Task: estimate the N12 result for antiperovskite InTi3C (Pm-3m, #221).
Answer: electronic DOS in a window of about ±0.4 eV centered on the Fermi energy 0.724 states/eV per atom

Q: What does r2SCAN+rVV10+SOC give for PtPd2Tl (C2/m)?
A: The electronic DOS in a window of about ±0.4 eV centered on the Fermi energy is 0.771 states/eV per atom.

Task: estimate the PBEsol result for the titanium zinc germanide TiZn2Ge (C2/m, #12).
Answer: electronic DOS in a window of about ±0.4 eV centered on the Fermi energy 0.370 states/eV per atom and highest Γ-point phonon frequency of the simulation cell 291.0 cm^-1

Task: estimate the PBEsol result for ordered Hf5Zn0.5Cd0.5 (I4/mmm, #139).
Answer: electronic DOS in a window of about ±0.4 eV centered on the Fermi energy 1.104 states/eV per atom, Voigt–Reuss–Hill shear modulus 45.16 GPa, Hill-averaged Young's modulus 118.9 GPa, highest Γ-point phonon frequency of the simulation cell 155.3 cm^-1, ΔE_mix vs. P4/mmm Hf5Zn and P4/mmm Hf5Cd 14.45 meV per atom and ν_VRH 0.316

Q: What does r2SCAN+SOC give for Hf2VRh9 (P-3m1)?
A: The electronic DOS in a window of about ±0.4 eV centered on the Fermi energy is 0.765 states/eV per atom and the ΔE_mix vs. Pm-3m VRh3 and Pm-3m HfRh3 is 9.037 meV per atom.

Q: What does PBEsol give for ordered SrScIn0.75Ga0.25 (I4mm, #107) (uniaxially strained by -1% along [110])?
A: The electronic DOS in a window of about ±0.4 eV centered on the Fermi energy is 0.789 states/eV per atom, the strain energy E_s is 0.553 meV per atom and the uniaxial normal stress (compression negative) is -0.392 GPa.

Task: estimate the HSEsol result for intermetallic Hf5InPt4 (C2/m, #12).
Answer: electronic DOS in a window of about ±0.4 eV centered on the Fermi energy 0.496 states/eV per atom and ΔE_mix vs. P-3m1 Hf3Pt2 and P-3m1 In3Pt2 -92.22 meV per atom

Q: What does r²SCAN give for intermetallic ZrTi2CuIn2 (I4/mmm, #139)?
A: The electronic DOS in a window of about ±0.4 eV centered on the Fermi energy is 0.886 states/eV per atom.

Task: estimate the HSE06 result for ordered Hf4GaSi0.5Ge0.5 (P422, #89).
Answer: electronic DOS in a window of about ±0.4 eV centered on the Fermi energy 0.527 states/eV per atom and highest Γ-point phonon frequency of the simulation cell 308.0 cm^-1

Task: estimate the PBEsol result for Cd2MgGe3As6 (C2, #5).
Answer: electronic DOS in a window of about ±0.4 eV centered on the Fermi energy 0.212 states/eV per atom, Voigt–Reuss–Hill shear modulus 21.53 GPa, Hill-averaged Young's modulus 57.45 GPa, highest Γ-point phonon frequency of the simulation cell 310.6 cm^-1, ν_VRH 0.334 and polycrystalline P-wave velocity 4.118 km/s

Task: estimate the HSE06+D3(BJ) result for the tantalum tungsten vanadium sulfide TaWV2S8 (P3m1, #156).
Answer: electronic DOS in a window of about ±0.4 eV centered on the Fermi energy 0.110 states/eV per atom, electron spin polarization in an energy window around E_F -22.70 % and largest single-site spin moment (m_max) 1.048 Bohr magnetons

Task: estimate the PBEsol+SOC result for the manganese platinum carbide Mn3PtC (P-4m2, #115) (cell parameters taken from Mn3PtN).
Answer: electronic DOS in a window of about ±0.4 eV centered on the Fermi energy 0.743 states/eV per atom, largest single-site spin moment (m_max) 2.475 Bohr magnetons and maximum absolute site-resolved orbital moment m_orb 0.061 Bohr magnetons

Q: What does LDA give for Ir4PdAuZn6 (I4/mmm)?
A: The electronic DOS in a window of about ±0.4 eV centered on the Fermi energy is 0.504 states/eV per atom.

Q: What does HSE06+D3(BJ) give for ordered NbS1.25Se0.75 (P3m1, #156)?
A: The electronic DOS in a window of about ±0.4 eV centered on the Fermi energy is 0.600 states/eV per atom, the Voigt–Reuss–Hill shear modulus is 28.31 GPa, the Hill-averaged Young's modulus is 73.73 GPa, the C11 is 192.3 GPa, the C12 is 67.59 GPa and the C13 is 13.12 GPa.

Task: estimate the r2SCAN+rVV10 result for intermetallic MoCo (Pmma, #51).
Answer: electronic DOS in a window of about ±0.4 eV centered on the Fermi energy 0.908 states/eV per atom

Q: What does rMS-RPBEl give for Cr2TaC2N (Amm2, #38)?
A: The electronic DOS in a window of about ±0.4 eV centered on the Fermi energy is 0.328 states/eV per atom.

In the lab, VAu4 (I4/m) shows an ordered moment of 1 μB (for V, pulsed-field magnetization).
Q: What does r²SCAN give for intermetallic VAu4 (C2/m, #12)?
A: The electronic DOS in a window of about ±0.4 eV centered on the Fermi energy is 0.445 states/eV per atom and the largest single-site spin moment (m_max) is 2.446 Bohr magnetons.

Task: estimate the PBEsol result for HfZrV10 (C2/m).
Answer: electronic DOS in a window of about ±0.4 eV centered on the Fermi energy 1.615 states/eV per atom

Q: What does PBEsol give for La3Y3Bi3Te2Se (Cm)?
A: The electronic DOS in a window of about ±0.4 eV centered on the Fermi energy is 0.475 states/eV per atom.

Q: What does rev-vdW-DF2 give for Pt2TaS3Se3 (Cm, #8)?
A: The electronic DOS in a window of about ±0.4 eV centered on the Fermi energy is 0.428 states/eV per atom.

Q: What does r²SCAN give for intermetallic Au3LiZn2 (P4/mmm, #123)?
A: The electronic DOS in a window of about ±0.4 eV centered on the Fermi energy is 0.246 states/eV per atom.

Task: estimate the PBEsol result for intermetallic Cu2InAuSn2 (P-4m2, #115).
Answer: electronic DOS in a window of about ±0.4 eV centered on the Fermi energy 0.324 states/eV per atom, highest Γ-point phonon frequency of the simulation cell 192.7 cm^-1 and ΔE_mix vs. P42/mmc CuInSn and P42/mmc CuAuSn -9.826 meV per atom

Q: What does HSE06 give for ordered Mg0.6Zn0.2Cd0.2 (Cm, #8)?
A: The electronic DOS in a window of about ±0.4 eV centered on the Fermi energy is 0.281 states/eV per atom and the highest Γ-point phonon frequency of the simulation cell is 283.9 cm^-1.

Task: estimate the rSCAN result for the zirconium titanium oxide Zr5TiO6 (P-6, #174).
Answer: electronic DOS in a window of about ±0.4 eV centered on the Fermi energy 0.087 states/eV per atom